Calculated properties

Hf₂NiAsP in No. 194 by DFT-r2SCAN → V/N 16.2 Å^3/atom
lanthanum magnesium iridium silicide (LaMgIr₂Si) in No. 129 by DFT-PBE → V/N 19.6 Å^3/atom
Mn-Au compound MnAu₃ in No. 59 by DFT-r2SCAN → V/N 17.0 Å^3/atom
RbSb₂O₃I in No. 160 by DFT-r2SCAN → V/N 26.8 Å^3/atom
cesium sulfide (CsS) in No. 71 by DFT-PBE → V/N 44.1 Å^3/atom; vs measured: volume 43.97 Å³/atom (diffraction)
LiBaTeF in P4/nmm by r²SCANh → V/N 24.7 Å^3/atom
cobalt thiocyanate (Co(SCN)₂) in No. 2 by r²SCAN+rVV10 → V/N 15.1 Å^3/atom; vs measured: Co(SCN)2 (C2/m): volume 16.55 Å³/atom (2 K, diffraction)
Cs2RbGdI6 in R3 by DFT-PBE → V/N 57.7 Å^3/atom